Simulation summary

Q: What does QSGW with the vertex give for tetragonal CaWO4 (on the r2SCAN structure)?
A: The theoretical Eg is 7.42 eV.

Task: estimate the DFT-PBE result for Zn2Te3O8 (No. 15).
Answer: theoretical Eg 3.34 eV
In the lab, it shows a band gap of 3.75 eV (single crystal, optical absorption).

Task: estimate the MS2 result for B2 HfRu (Pm-3m).
Answer: lattice parameter along the a axis 3.209 angstrom
As measured, HfRu (Pm-3m) has a = 3.225 Å (diffraction).

Task: estimate the vdW-DF2 result for A-type Pr2O3 (No. 164) (remark: 4f levels left out).
Answer: theoretical Eg 3.71 eV
In experiments on it, the optical gap is 3.9 eV (at an unstated temperature, on a single crystal).